DFT results

Task: estimate the hybrid DFT (HSE06) result for CuNbS$_{4}$Tl$_{2}$ (space group Fddd).
Answer: calculated energy gap 2.48 eV

Q: What does hybrid DFT (HSE06) give for SrEr2O4 (space group Pnma) (remark: 4f levels left out)?
A: The calculated energy gap is 5.34 eV.

Q: What does hybrid DFT (HSE06) give for AuAl7W12O48 (space group P1)?
A: The calculated energy gap is 2.13 eV.

Q: What does DFT (r2SCAN) give for As$_{2}$Cs$_{2}$O$_{8}$Ti (space group Pnma)?
A: The calculated energy gap is 4.39 eV.

Task: estimate the r2SCANh result for Ga$_{2}$MoO$_{6}$ (space group P4$_{2}$/mnm).
Answer: calculated energy gap 1.85 eV

Q: What does hybrid DFT (HSE06) give for GeLa$_{16}$O$_{72}$Si$_{23}$ (space group Cm)?
A: The calculated energy gap is 6.08 eV.

Q: What does DFT (r2SCAN) give for Mg$_{3}$Si$_{2}$ (space group P4/mbm)?
A: The calculated energy gap is 0.00 eV.

Q: What does hybrid DFT (HSE06) give for C$_{2}$I$_{9}$La$_{5}$ (space group P$\bar{1}$)?
A: The calculated energy gap is 1.99 eV.

Task: estimate the DFT (r2SCAN) result for BCdGaO$_{4}$ (space group I$\bar{4}$).
Answer: calculated energy gap 3.13 eV

Q: What does hybrid DFT (HSE06) give for Mg$_{4}$Nb$_{2}$O$_{9}$ (space group P$\bar{3}$c1)?
A: The calculated energy gap is 4.99 eV.

Q: What does an optimally tuned hybrid with spin-orbit coupling give for La$_{2}$O$_{11}$Te$_{4}$ (space group C2/c)?
A: The calculated energy gap is 5.34 eV.

Q: What does HSE06 with spin-orbit coupling give for BiCu$_{2}$KS$_{3}$ (space group P$\bar{1}$)?
A: The calculated energy gap is 1.22 eV.

Task: estimate the DD-RSH-CAM with spin-orbit coupling result for CdS$_{4}$Sb$_{2}$ (space group C2/m).
Answer: calculated energy gap 1.90 eV

Task: estimate the hybrid DFT (HSE06) result for CoIn$_{8}$O$_{32}$V$_{7}$ (space group Fmm2).
Answer: calculated energy gap 1.84 eV

Q: What does hybrid DFT (HSE06) give for La2HgO4 (space group C2/m)?
A: The calculated energy gap is 3.88 eV.

Q: What does r2SCANh give for Sn8O8(TeO4)(SO4)7 (space group C2)?
A: The calculated energy gap is 4.02 eV.

Task: estimate the r2SCANh result for Ag$_{8}$Ge$_{3}$S$_{8}$Se$_{4}$Si (space group Cm).
Answer: calculated energy gap 1.60 eV

Q: What does DD-RSH-CAM with spin-orbit coupling give for Ca$_{2}$Ge$_{7}$O$_{16}$ (space group P$\bar{4}$b2)?
A: The calculated energy gap is 7.09 eV.
In experiments on Ca2Ge7O16 (P-4b2), the optical gap is 5.5 eV (powder, diffuse reflectance).

Task: estimate the hybrid DFT (HSE06) result for Ba$_{2}$O$_{6}$TeZn (space group Fm$\bar{3}$m).
Answer: calculated energy gap 2.67 eV
Measurements on Ba2O6TeZn (12-layer polytype, R-3m) find a band gap of 3.52 eV (powder, UV-visible absorption).

Q: What does hybrid DFT (HSE06) give for β-Sn (space group I41/amd)?
A: The calculated energy gap is 0.00 eV.
Measurements on Sn (I41/amd) find a band gap of 0 eV (a metal, no gap).

Q: What does G0W0 with spin-orbit coupling give for Ag2HgSiTeS3 (space group Cm)?
A: The calculated energy gap is 1.20 eV.

Q: What does hybrid DFT (HSE06) give for M'-type O$_{4}$TaY?
A: The calculated energy gap is 5.70 eV.
When it is measured, the optical gap is 5.1 eV (at an unstated temperature, from absorption and luminescence, on a powder).

Task: estimate the G0W0 with spin-orbit coupling result for O$_{14}$SnTi$_{3}$Y$_{4}$ (space group R$\bar{3}$m).
Answer: calculated energy gap 5.10 eV

Task: estimate the hybrid DFT (HSE06) result for AgGe$_{2}$Sr (space group Pnma).
Answer: calculated energy gap 0.00 eV